Simulation summary

Within DFT (LDA), WMo3N2 in C2/m is found to have a volume of 11.7 Å³ per atom.
Within rigid-ion Morse (force field), cubic BaTiO3 in Pm-3m (+1% [110] uniaxial strain) is found to have a volume of 12.9 Å³ per atom. In the lab, unstrained BaTiO3 (Pm-3m) shows a volume of 12.86 Å³/atom (diffraction).
Ga6P2AsSb3 in Pm was studied in DFT (r2SCAN), where its volume equals 24.8 Å³ per atom.
GaAlP2 in P3m1 (+0.75% [11-20] uniaxial strain) was studied in DFT-PBE, where its volume equals 20.9 Å³ per atom.
Within DFT-PBE, Pb5Zr3Ti2O15 in R3m (-2.4% biaxial strain parallel to (0001)) is found to have a volume of 13.7 Å³ per atom.
Within DFT-PBEsol, Sr2BiTaO6 in Amm2 is found to have a volume of 16.4 Å³ per atom.
PtAgCu2 in R-3m (+0.8% [0001] uniaxial strain) was studied in DFT-PBE, where its volume equals 14.5 Å³ per atom.
Within SevenNet-0 (machine-learned potential), In4Al2PSb5 in P3m1 is found to have a volume of 32.4 Å³ per atom.
Within rigid-ion Morse (force field), α-quartz GeO2 is found to have a volume of 16.6 Å³ per atom. In the lab, GeO2 (P3121) shows a volume of 13.54 Å³/atom (298 K, diffraction).
CuZnW2O8 in P2 was studied in DFT-PBE, where its volume equals 11.4 Å³ per atom.
CsTlCl3 in Fm-3m was studied in MACE-MPA-0 (machine-learned potential), where its volume equals 36.5 Å³ per atom.
Within PBE+U, Ir3CrO6 in Cmmm is found to have a volume of 11.7 Å³ per atom.